r²SCAN run on LiGaS2 [I-42d] finished: atomic volume = 20.0 Å^3/atom; vs lab value: LiGaS2 (Pna21): volume = 19.90 Å³/atom (diffraction)
r2SCAN+rVV10 run on Li2HfO3 [C2/m] finished: atomic volume = 10.0 Å^3/atom
r²SCAN run on LaMgSi2 [Cmmm] finished: atomic volume = 21.7 Å^3/atom
r²SCAN run on KBH4 [R3m, No. 160] finished: atomic volume = 13.8 Å^3/atom; vs lab value: KBH4 (P42/nmc): volume = 12.01 Å³/atom (diffraction)
r²SCAN run on NH4OF5 [C2, No. 5] finished: atomic volume = 11.3 Å^3/atom
r²SCAN run on TaSe3 [P21/m] finished: atomic volume = 22.1 Å^3/atom
r²SCAN run on KNa2LuF6 [P2_1, No. 4] finished: atomic volume = 14.9 Å^3/atom
vdW-DF-cx run on RaHgTeS [Cmc2_1, No. 36] finished: atomic volume = 32.3 Å^3/atom
GGA-PBEsol run on La4GeC4 [Cc, No. 9] finished: atomic volume = 19.2 Å^3/atom
r²SCAN run on LaMgSbAs [P4/nmm, No. 129] finished: atomic volume = 25.8 Å^3/atom
r²SCAN run on Li2PdP [F-43m, No. 216] finished: atomic volume = 12.6 Å^3/atom
r2SCAN+rVV10 run on 1T'''-MoS2 [P31m] finished: atomic volume = 18.5 Å^3/atom; vs lab value: MoS2 (R3m): volume = 17.61 Å³/atom (diffraction)
r2SCAN+rVV10 run on B5H9 [I4mm, No. 107] finished: atomic volume = 9.1 Å^3/atom; vs lab value: volume = 9.85 Å³/atom (diffraction)
rev-vdW-DF2 run on ICl [P21/c] finished: atomic volume = 33.4 Å^3/atom; vs lab value: volume = 35.72 Å³/atom (diffraction)
r2SCAN+D4 run on Hg2CdBrF5 [P3m1, No. 156] finished: atomic volume = 15.8 Å^3/atom
r²SCAN run on MgSn2WO6 [R3, No. 146] finished: atomic volume = 16.5 Å^3/atom